hcp Tc (P63/mmc): calculated and measured properties

Bulk modulus. In the lab it is 278 GPa (hcp, polycrystal, 298 K), 281 GPa (hcp, polycrystal, 298 K) and 288 GPa (X-ray diffraction in a diamond anvil cell to 67 GPa). Calculations give 319 GPa with r²SCAN, 248 GPa with vdW-DF2, 343 GPa with LDA, 291.8 GPa with SevenNet-l3i5 (machine-learned potential), 361 GPa with HSEsol, 332 GPa with SCAN, 357 GPa with r2SCAN0, 343 GPa with HSE06, 330.2 GPa with GGA-PBEsol, 326 GPa with MS2, 328 GPa with r2SCAN+D3, 311 GPa with rev-vdW-DF2, 302.2 GPa with GGA-PBE and 345 GPa with PBE0.

Thermal expansion at 300 K. In the lab it is 8.2 10⁻⁶/K (hcp, 298 K), 7 10⁻⁶/K (hcp, 293 K) and 8.18 10⁻⁶/K (at 293 K). Calculations give 8.31 10⁻⁶/K with PET-OMAD-S (machine-learned potential) and 7.033 10⁻⁶/K with GGA-PBEsol.

Transverse speed of sound. In the lab it is 3270 m/s, or 3.27 km/s (hcp, polycrystal, 298 K). Calculations give 3.55 km/s with optB86b-vdW, 2.805 km/s with MACE-MPA-0 (machine-learned potential), 3.48 km/s with optB88-vdW, 3.59 km/s with vdW-DF-cx, 3.64 km/s with LDA, 3.45 km/s with rVV10, 3.37 km/s with SCAN, 3.59 km/s with PBE+D3, 3.31 km/s with vdW-DF2, 3.41 km/s with revPBE, 3.637 km/s with GGA-PBEsol, 3.54 km/s with GGA-PBE, 3.55 km/s with vdW-DF3-opt2 and 3.39 km/s with r²SCAN.

Resistivity at 300 K. In the lab it is 18.5 μΩ cm (hcp, 298 K), 23 μΩ cm, 22.7 μΩ cm and 18 μΩ cm. Calculations give 13.69 μΩ cm with GGA-PBEsol.

Volume. Measurements give 14.30 Å³/atom (diffraction). Calculations give 14.72 Å³/atom with LAK, 14.47 Å³/atom with optB88-vdW, 14.67 Å³/atom with MACE-MPA-0 (machine-learned potential), 13.75 Å³/atom with LDA, 13.93 Å³/atom with PBE0, 13.92 Å³/atom with revPBE+D3, 13.98 Å³/atom with GGA-PBEsol, 14.56 Å³/atom with CHGNet 0.3.0 (machine-learned potential), 14.2 Å³/atom with r²SCAN, 14.39 Å³/atom with PET-OMat-S (machine-learned potential), 14.44 Å³/atom with GGA-PBE, 13.8 Å³/atom with AM05, 13.92 Å³/atom with HSE06 and 14.23 Å³/atom with optB86b-vdW.

Cohesive energy. Experiment gives 6.85 eV per atom (0 K). Calculations give 6.91 eV/atom with GGA-PBE, 6.26 eV/atom with r²SCAN and 6.65 eV/atom with r2SCAN+rVV10.